Simulation summary

Task: estimate the Stillinger-Weber (force field) result for CdZn3Hg2S5Se [Cm, monoclinic] (+2.4% biaxial strain parallel to (001)) (remark: without LO-TO splitting).
Answer: top optical phonon 442 cm⁻¹

Q: What does r²SCAN give for Ge2Pb5C [Pmm2] (remark: without LO-TO splitting)?
A: The top optical phonon is 651 cm⁻¹.

Task: estimate the GGA-PBEsol result for BaAg2As2 [I4/mmm, tetragonal] (in the BaAg2Si2 lattice) (remark: without LO-TO splitting).
Answer: top optical phonon 244 cm⁻¹

Q: What does r²SCAN give for NbTaCo [Imma, orthorhombic] (in the NbTaV lattice) (remark: without LO-TO splitting)?
A: The top optical phonon is 272 cm⁻¹.

Task: estimate the HISS result for Sr2FeAuP2 [P-6m2] (remark: not the ground state; doubtful: the run may have ended in a false, metastable or unconverged electronic or spin state; without LO-TO splitting).
Answer: top optical phonon 292 cm⁻¹

Q: What does HSE give for HgSbAs [P3m1, trigonal] (remark: without LO-TO splitting)?
A: The top optical phonon is 208 cm⁻¹.

Q: What does PET-MAD-S 1.6 (machine-learned potential) give for Rb2AsF5 [I4mm, tetragonal] (in the Cs2AsF5 lattice) (remark: without LO-TO splitting)?
A: The top optical phonon is 592 cm⁻¹.

Task: estimate the rVV10 result for NbWSSe3 [P3m1, trigonal] (under 8 GPa) (remark: without LO-TO splitting).
Answer: top optical phonon 400 cm⁻¹

Task: estimate the r²SCAN result for AlB4N5 [I-4m2, tetragonal] (under 5 GPa) (remark: without LO-TO splitting).
Answer: top optical phonon 1229 cm⁻¹

Task: estimate the r2SCAN+rVV10 result for SnGeSeTe [P21/m, monoclinic] ([010] axis strained uniaxially by -1%) (remark: without LO-TO splitting).
Answer: top optical phonon 208 cm⁻¹

Task: estimate the r2SCAN+rVV10 result for VSn3S5Se3 [Pm, monoclinic] (remark: without LO-TO splitting).
Answer: top optical phonon 337 cm⁻¹

Q: What does GFN1-xTB (tight binding) give for SnSi9 [I-4, tetragonal] (remark: without LO-TO splitting)?
A: The top optical phonon is 459 cm⁻¹.

Q: What does PET-MAD-S 1.6 (machine-learned potential) give for K2LiIrCl6 [I4/m] (remark: without LO-TO splitting)?
A: The top optical phonon is 339 cm⁻¹.

Q: What does GGA-PBEsol give for A15 V3Au [Pm-3n, cubic] (-1.2% biaxial strain parallel to (001)) (remark: without LO-TO splitting)?
A: The top optical phonon is 254 cm⁻¹.

Task: estimate the GGA-PBEsol result for hexagonal MnCoGe ([11-20] axis strained by +3%, remaining dimensions unchanged) (remark: without LO-TO splitting).
Answer: top optical phonon 283 cm⁻¹

Q: What does GGA-PBEsol give for Al2B4As3Sb3 [P3m1, trigonal] (remark: without LO-TO splitting)?
A: The top optical phonon is 645 cm⁻¹.

Q: What does r²SCAN give for SrRhGa [P4/nmm, tetragonal] (-1.5% biaxial strain parallel to (001)) (remark: without LO-TO splitting)?
A: The top optical phonon is 239 cm⁻¹.

Q: What does GGA-PBEsol give for MgHg3S4 [P-43m, cubic] (remark: without LO-TO splitting)?
A: The top optical phonon is 327 cm⁻¹.

Q: What does HSE give for GaAl3As2PSb [Pm, monoclinic] (+0.5% biaxial strain parallel to (001)) (remark: without LO-TO splitting)?
A: The top optical phonon is 412 cm⁻¹.

Q: What does PBEsol+D3 give for LiSrSb [P-6m2] (remark: without LO-TO splitting)?
A: The top optical phonon is 397 cm⁻¹.

Task: estimate the r2SCAN+D3(BJ) result for Zr3TiSe2Te6 [P2/m, monoclinic] (-1% biaxial strain parallel to (001)) (remark: without LO-TO splitting).
Answer: top optical phonon 249 cm⁻¹

Q: What does HSE give for AgGaCl3Br [P1, triclinic] ([100] axis strained uniaxially by -1%) (remark: without LO-TO splitting)?
A: The top optical phonon is 361 cm⁻¹.

Task: estimate the GGA-PBEsol result for Ta3Mo3Al2C4 [P-3m1, trigonal] (remark: without LO-TO splitting).
Answer: top optical phonon 704 cm⁻¹

Q: What does r²SCAN give for MoPt2-type WPt2 (under 12 GPa) (remark: without LO-TO splitting)?
A: The top optical phonon is 202 cm⁻¹.

Task: estimate the PET-OMAD-S (machine-learned potential) result for TaPt [P4/mmm] (remark: without LO-TO splitting).
Answer: top optical phonon 160 cm⁻¹

Task: estimate the SevenNet-l3i5 (machine-learned potential) result for Sr2FeO2Cl2 [I4/mmm, tetragonal] (remark: without LO-TO splitting).
Answer: top optical phonon 484 cm⁻¹

Q: What does GGA-PBEsol give for SrPdH4 [Immm, orthorhombic] (strained +4.5% in shear between [001] and [100]) (remark: without LO-TO splitting)?
A: The top optical phonon is 1923 cm⁻¹.

Task: estimate the PET-OMat-S (machine-learned potential) result for Ru7Cu [Fm-3m, cubic] (remark: without LO-TO splitting).
Answer: top optical phonon 212 cm⁻¹

Task: estimate the r²SCAN result for NiWO4 [P2/c, monoclinic] ((010) plane strained biaxially by +1.5%, remaining dimensions unchanged) (remark: not the ground state; without LO-TO splitting).
Answer: top optical phonon 858 cm⁻¹
Experimentally, unstrained NiWO4 (monoclinic wolframite, P2/c) has a highest zone-centre phonon of 892 cm⁻¹ (single crystal, 300 K, polarized Raman scattering).

Task: estimate the EAM (force field) result for Ti4Fe [I4/m, tetragonal] (under 12 GPa) (remark: without LO-TO splitting).
Answer: top optical phonon 355 cm⁻¹

Q: What does WC give for LiSr2AsO [P4/mmm, tetragonal] (remark: without LO-TO splitting)?
A: The top optical phonon is 347 cm⁻¹.

Q: What does PET-OMat-S (machine-learned potential) give for MgZrPdGa [F-43m] (remark: without LO-TO splitting)?
A: The top optical phonon is 247 cm⁻¹.